1. GeS, ultrathin sheet: DFT-PBEsol VBM depth below vacuum 4.6 eV
2. GeHf3O8 in Cmmm, P = 3 GPa: DFT-PBEsol electron effective mass m* 0.74 m_0
3. CO2 in P6222, at 12 GPa: GW (G0W0@PBE) computed bandgap 9.6 eV
4. CSi in P3m1: PBE0 computed minimum vertical band gap 4.679 eV; vs lab value: CSi (cubic, F-43m): smallest direct gap = 6.0 eV (300 K)
5. MnO18Pb2Sb6 in R3m: PBE+U volume 13 Å³/atom
6. Cl2N2Sr2Ti in I4/mmm: DFT-PBE formation energy from the elements -1.7 eV atom⁻¹
7. B8MoTiZr2 in Pmmm: PET-OMat-S (machine-learned potential) bulk modulus B 249 GPa
8. Ru2Si in Pnma, (100) biaxial strain, ε = -1%: DFT (r2SCAN) cell length a 5.321 angstrom, b 3.967 angstrom, c-axis lattice parameter 7.315 angstrom, crystal density 9.904 g/cc, mean nearest-neighbour distance 2.428 angstrom, d_min(Ru–first shell) 2.420 angstrom; vs lab value: unstrained Ru2Si (Pnma): density = 9.749 g/cm³ (X-ray)
9. Ga2SeTe2, ultrathin sheet, lattice fixed to that of Sc2SeTe2: DFT (LDA) DOS near E_F (about ±0.2 eV) 0.442 states/eV per atom
10. α-Ti in P63/mmc, (0001) biaxial strain, ε = +1.6%: DFT-PBE volume 18 Å³/atom; vs lab value: unstrained Ti (P63/mmc): volume = 17.64 Å³/atom (diffraction)
11. C3Ge2Si5 in I-4m2: DFT-PBE (remark: without LO-TO splitting) highest optical phonon frequency at Γ 674 cm-1
12. Ge2S5Sb2 in Cm: TASK computed minimum vertical band gap 0.554 eV
13. HfTiO4 in P21/m, +2.4% biaxial strain in the (010) plane: DFT-PBE cell length a 6.237 angstrom, b 3.585 angstrom, c-axis lattice parameter 7.093 angstrom, crystal density 6.548 g/cc, mean nearest-neighbour distance 1.921 angstrom, d_min(Ti–first shell) 1.757 angstrom; vs lab value: unstrained HfTiO4 (Pbcn): density = 7.21 g/cm³
14. O2Si in P6222, (0001) biaxial strain, ε = -2%: HSE06@PBE computed minimum vertical band gap 7.493 eV; vs lab value: unstrained O2Si (P42/mnm): optical gap = 8.75 eV (single crystal, 290 K, optical absorption threshold)
15. ZrWCB in R3m, +2.25% shear strain between [0001] and [1-100]: PET-OMat-S (machine-learned potential) strain-induced change in total energy 4.086 meV atom⁻¹, shear component of the stress tensor 4.873 GPa
16. InS, sheet: DFT-PBE VBM depth below vacuum 6.4 eV